Calculated properties

1. tetragonal FeRh₂In [P4/mmm], 12 GPa: r²SCAN change in volume -5.488 %
2. cubic BaSrAuSb [F4̄3m]: GGA-PBEsol lowest optical phonon at the zone centre (negative if imaginary) 42.30 cm⁻¹, birefringence (extraordinary less ordinary index) 0.000
3. hexagonal ordered W₀.₅Mo₀.₅S₂ [P6̄m2], biaxially strained by +4.5% in the (0001) plane: r2SCAN+D3(BJ) volume 19.3 Å³ per atom
4. orthorhombic CdP₂, ε_[010] = -0.5%, uniaxial: evGW0@r2SCAN calculated smallest direct gap 2.551 eV [experiment: unstrained CdP2 (P43212): band gap = 2.02 eV (single crystal, 293 K)]
5. cubic CuInGa₄O₈ [F4̄3m]: GGA-PBEsol volume 10.9 Å³ per atom
6. Cu3TaS3Te [R3m], +3.38% shear strain between [0001] and [1-100]: GGA-PBEsol calculated smallest direct gap 1.956 eV
7. trigonal Cs₄Sn₃PbSb₄ [P3m1], biaxially strained by -0.8% in the (101̄0) plane: SevenNet-0 (machine-learned potential) (remark: without LO-TO splitting) top optical phonon 130 cm⁻¹
8. hexagonal WC, ε_[0001] = +0.8%, uniaxial: r²SCAN volume 10.5 Å³ per atom [experiment: unstrained WC (P-6m2): volume = 10.32 Å³/atom (diffraction)]
9. K2CdSnS4 [I-42m], +1.5% biaxial strain in the (110) plane, other dimensions held: LDA energy relative to the unstrained cell 2.719 meV/atom, mean in-plane stress, positive in tension 1.191 GPa
10. hexagonal Ti₄Ni₃ [P6/mmm]: PET-OMat-S (machine-learned potential) elastic constant C44 40.29 GPa, Poisson's ratio (Hill average) 0.309, longitudinal speed of sound in a polycrystal 5.907 km/s, transverse speed of sound in a polycrystal 3.108 km/s, elastic Debye temperature 431.5 K
11. chalcopyrite MgSiP₂: vdW-DF-cx calculated smallest direct gap 1.244 eV [experiment: band gap = 2.34 eV (chalcopyrite, UV-vis-NIR transmittance)]
12. MoVTe4 [P-6m2], -4.5% uniaxial strain along [1-100], other dimensions held: r²SCAN largest spin moment on one atom 1.164 μB
13. cubic Ta₇Ir [Pm3̄]: r²SCAN resistivity at 300 K 53.8 μΩ cm
14. tetragonal BeLi₂SnS₄ [I4̄]: GGA-PBEsol bulk modulus 46 GPa
15. orthorhombic IrPtAl₂ [Cmmm]: GGA-PBEsol bulk modulus 225 GPa
16. monoclinic Bi₂Se₂Te [Cm]: vdW-DF3-opt1 calculated band gap 0.20 eV [experiment: Bi2Se2Te (alloy, R-3m): band gap = 0.25 eV (ARPES at 10-80 K)]
17. monoclinic Cu₄TaNb₃O₁₂ [C2]: r2SCAN+D3(BJ) volume 13.3 Å³ per atom
18. rhombohedral InCrO₂ [R3̄m], biaxially strained by +1% in the (112̄0) plane: r²SCAN volume 12.8 Å³ per atom
19. HfTiO4 [P21/m]: LDA energy of formation -3.59 eV per atom [experiment: HfTiO4 (orthorhombic alpha-PbO2 type, disordered, Pbcn): formation enthalpy = -2034 kJ/mol, or -3.513 eV/atom (powder, 298 K, oxide-melt solution calorimetry with tabulated oxide enthalpies)]
20. hexagonal Ti₂ZnN [P6₃/mmc]: HSE density of states within about 0.2 eV of the Fermi level 0.332 states/eV per atom
21. trigonal InGa₅Bi₆ [P3m1], biaxially strained by -3% in the (0001) plane: BEEF-vdW mean in-plane stress, positive in tension -2.251 GPa
22. triclinic CuNb₂S₅O [P1], ε_[010] = +4.5%, uniaxial: r2SCAN-L density of states within about 0.2 eV of the Fermi level 0.322 states/eV per atom
23. SnSi3O8 [P-4]: GGA-PBEsol (remark: doubtful) hole mass (harmonic mean over directions) 4.618 m_e
24. rhombohedral NaSc₂BiO₆ [R3], 4 GPa: r²SCAN volume 12.4 Å³ per atom
25. tetragonal Y₂O₂Te [I4/mmm], ε_[100] = -0.8%, uniaxial: GGA-PBEsol energy relative to the unstrained cell 0.696 meV/atom, uniaxial stress, positive in tension -1.434 GPa
26. triclinic WNb₂ [P1̄]: MACE-MPA-0 (machine-learned potential) (remark: without LO-TO splitting) top optical phonon 233 cm⁻¹
27. tetragonal LiMnBr₄ [I4̄]: HSE (remark: doubtful) mean electron mass 3.57 electron masses
28. tetragonal Cu₄ZrS₄ [I4̄2m]: r2SCAN+D3(BJ) mean electron mass 0.79 electron masses
29. rhombohedral Ba₂AuP [R3̄m]: HSE calculated smallest direct gap 1.203 eV
30. D019 Fe₃Ga [P6₃/mmc]: PBEsol+DMFT largest lasting moment of a d shell in the paramagnet 1.464 μB, largest instantaneous moment of a d shell 2.184 μB, mass enhancement of the quasiparticles 3.844
31. triclinic Cu₃V₂O₈ [P1̄]: r²SCAN largest spin moment on one atom 0.687 μB
32. orthorhombic NaLi₅Br₂I₄ [Cmmm]: r2SCAN+D3(BJ) (remark: doubtful: it includes the strain energy of another functional's geometry) energy of formation -1.68 eV per atom